Calculations on Sb2O2S (space group Cc, monoclinic) with r2SCAN+rVV10 yield an average volume per atom of 22.9 Å3/atom.

Calculations on cadmium diphosphide (space group I4_122, tetragonal) with DFT (PBE) yield an average volume per atom of 22.9 Å3/atom. Experiment gives CdP2 (Pna21) a volume of 23.07 Å³/atom (diffraction).

With r2SCAN+rVV10, we obtain for YCrI (space group P-3m1) an average volume per atom of 29.4 Å3/atom.

With r2SCAN+rVV10, we obtain for Cs2PuCl6 (space group P-3m1) an average volume per atom of 31.4 Å3/atom. As measured, Cs2PuCl6 (P-3m1) has a volume of 32.26 Å³/atom (diffraction).